Compound & Symmetry & System & measured & Method & Result \\
\hline
Nb2N & P-3m1 & - & - & r²SCAN & minimum optical phonon frequency ω$_{min}$ at the Γ point (imaginary modes negative) 139.3 cm-1 \\
wurtzite CdO & P6$_3$mc & +1% biaxial strain in the (11-20) plane & - & GGA-PBEsol & minimum optical phonon frequency ω$_{min}$ at the Γ point (imaginary modes negative) 52.99 cm-1 \\
orthorhombic FePtNi$_2$ & Pmm2 & - & - & EAM (force field) & minimum optical phonon frequency ω$_{min}$ at the Γ point (imaginary modes negative) 70.72 cm-1 \\
monoclinic HfWV$_2$Si$_4$ & Pm & - & - & PET-OMat-S (machine-learned potential) & minimum optical phonon frequency ω$_{min}$ at the Γ point (imaginary modes negative) 124.3 cm-1 \\
WS2 & P63/mmc & - & refractive index = 2.44 (layered, uniaxial, at 1550 nm, along c, spectroscopic ellipsometry); WS2 (3R, R3m): electronic permittivity = 6.8 (along c, 77 K, derived from reflectance at 0.83 um, liquid-nitrogen temperature) & PBE+D3(BJ) & minimum optical phonon frequency ω$_{min}$ at the Γ point (imaginary modes negative) 30.19 cm-1; mean electronic dielectric constant ε$_∞$ 11.61; mean long-wavelength refractive index 3.407 \\
trigonal ordered Cd$_{0.75}$Zn$_{0.25}$S & P3m1 & on the lattice of Cd3ZnSe4 & - & Stillinger-Weber (force field) & minimum optical phonon frequency ω$_{min}$ at the Γ point (imaginary modes negative) 59.56 cm-1 \\
rhombohedral ordered CoZr$_{0.5}$Ti$_{0.5}$O$_3$ & R3 & - & - & SevenNet-l3i5 (machine-learned potential) & minimum optical phonon frequency ω$_{min}$ at the Γ point (imaginary modes negative) 126.2 cm-1 \\
orthorhombic CsO & Immm & - & - & SevenNet-l3i5 (machine-learned potential) & minimum optical phonon frequency ω$_{min}$ at the Γ point (imaginary modes negative) 58.36 cm-1 \\
trigonal Mg$_2$Cd$_4$Se$_3$Te$_3$ & P3m1 & - & - & MACE-MPA-0+D3(BJ) (machine-learned potential) & minimum optical phonon frequency ω$_{min}$ at the Γ point (imaginary modes negative) 18.75 cm-1 \\
monoclinic LiScTaS$_4$ & P2/m & - & - & SevenNet-l3i5 (machine-learned potential) & minimum optical phonon frequency ω$_{min}$ at the Γ point (imaginary modes negative) 65.78 cm-1 \\
BiLiOS & P4/nmm & - & - & PBE+D3(BJ) & minimum optical phonon frequency ω$_{min}$ at the Γ point (imaginary modes negative) 67.38 cm-1 \\
rhombohedral ordered CuCl$_{0.5}$I$_{0.5}$ & R-3m & - & - & PET-OMat-S (machine-learned potential) & minimum optical phonon frequency ω$_{min}$ at the Γ point (imaginary modes negative) -91.68 cm-1 \\
CsCl-type LiHg & Pm-3m & +0.75% uniaxial strain along [110] & - & PET-OMat-S (machine-learned potential) & minimum optical phonon frequency ω$_{min}$ at the Γ point (imaginary modes negative) 236.9 cm-1 \\
MgTiO3 & R3m & - & - & PBEsol+U & minimum optical phonon frequency ω$_{min}$ at the Γ point (imaginary modes negative) -96.97 cm-1 \\
trigonal ordered Hg$_{0.5}$Zn$_{0.5}$S & P3m1 & - & - & PET-OMAD-S+D3(BJ) (machine-learned potential) & minimum optical phonon frequency ω$_{min}$ at the Γ point (imaginary modes negative) 35.43 cm-1 \\
Sn$_2$KAsBr$_2$ & P-6m2 & shear strain of +2.4% between the [0001] and [11-20] directions & - & GGA-PBEsol & minimum optical phonon frequency ω$_{min}$ at the Γ point (imaginary modes negative) 47.12 cm-1 \\
rhombohedral ordered Ga$_{0.4}$Al$_{0.6}$Sb$_{0.8}$As$_{0.2}$ & R3m & - & - & PET-OMAD-S (machine-learned potential) & minimum optical phonon frequency ω$_{min}$ at the Γ point (imaginary modes negative) 33.26 cm-1 \\
hexagonal MnB$_2$ & P6/mmm & on the lattice of TiB2 & - & GGA-PBEsol & minimum optical phonon frequency ω$_{min}$ at the Γ point (imaginary modes negative) 278.4 cm-1 \\
hexagonal ordered Ta$_{0.5}$Nb$_{0.5}$C & P-6m2 & +1.6% biaxial strain in the (0001) plane & - & GGA-PBE & minimum optical phonon frequency ω$_{min}$ at the Γ point (imaginary modes negative) 197.5 cm-1 \\
rhombohedral KLuS$_2$ & R-3m & - & - & MACE-MPA-0 (machine-learned potential) & minimum optical phonon frequency ω$_{min}$ at the Γ point (imaginary modes negative) 93.16 cm-1 \\
CaCl2-type CaBr$_2$ & Pnnm & - & - & GGA-PBEsol & minimum optical phonon frequency ω$_{min}$ at the Γ point (imaginary modes negative) 36.31 cm-1; mean electronic dielectric constant ε$_∞$ 3.312; mean long-wavelength refractive index 1.820 \\
InGaSSe & P-6m2 & at 2 GPa & - & PBE+D3(BJ) & minimum optical phonon frequency ω$_{min}$ at the Γ point (imaginary modes negative) 26.87 cm-1 \\
tetragonal ordered W$_{0.75}$Mo$_{0.25}$O$_3$ & I4mm & - & - & PET-OMAD-S (machine-learned potential) & minimum optical phonon frequency ω$_{min}$ at the Γ point (imaginary modes negative) -158.5 cm-1 \\
orthorhombic GeZrO$_4$ & Cmmm & -1% uniaxial strain along [010] & - & GGA-PBEsol & minimum optical phonon frequency ω$_{min}$ at the Γ point (imaginary modes negative) 115.8 cm-1; mean electronic dielectric constant ε$_∞$ 4.930; mean long-wavelength refractive index 2.220 \\
Ba2TiRuO6 & C2/m & - & - & MACE-MPA-0 (machine-learned potential) & minimum optical phonon frequency ω$_{min}$ at the Γ point (imaginary modes negative) -250.6 cm-1 \\
rhombohedral Ba$_2$HgGa$_2$O$_6$ & R-3m & - & - & MACE-MPA-0 (machine-learned potential) & minimum optical phonon frequency ω$_{min}$ at the Γ point (imaginary modes negative) -132.9 cm-1 \\
trigonal ordered Cd$_{0.5}$Hg$_{0.5}$Te & P3m1 & at 1 GPa & - & PW91 & minimum optical phonon frequency ω$_{min}$ at the Γ point (imaginary modes negative) 20.62 cm-1 \\
1T-SnSe$_2$ & - & +1% uniaxial strain along [1-100] & - & rev-vdW-DF2 & minimum optical phonon frequency ω$_{min}$ at the Γ point (imaginary modes negative) 120.8 cm-1 \\
ferroelectric LiNbO$_3$ & R3c & -1.5% biaxial strain in the (10-10) plane & unstrained LiNbO3 (R3c): electronic permittivity = 4.5 (single crystal, at 1060 nm, square of refractive index at 1.06 um), refractive index = 2.29 (at 633 nm, zero field) & GGA-PBEsol & minimum optical phonon frequency ω$_{min}$ at the Γ point (imaginary modes negative) 149.3 cm-1; mean electronic dielectric constant ε$_∞$ 5.544; mean long-wavelength refractive index 2.354 \\
rhombohedral NiAl & R-3m & - & - & PET-OMat-S (machine-learned potential) & minimum optical phonon frequency ω$_{min}$ at the Γ point (imaginary modes negative) 193.0 cm-1 \\
orthorhombic MgPb$_2$S$_2$Se & Imm2 & - & - & PET-OMat-S (machine-learned potential) & minimum optical phonon frequency ω$_{min}$ at the Γ point (imaginary modes negative) -126.4 cm-1 \\
tetragonal PbCuS$_2$ & P4/mmm & - & - & MACE-MPA-0 (machine-learned potential) & minimum optical phonon frequency ω$_{min}$ at the Γ point (imaginary modes negative) -137.4 cm-1 \\